## BaMgGe [Pnma, #62]
mBEEF results
volume per atom: 28.6 Å³/atom
measured: BaMgGe (P4/nmm): volume = 28.42 Å³/atom (diffraction)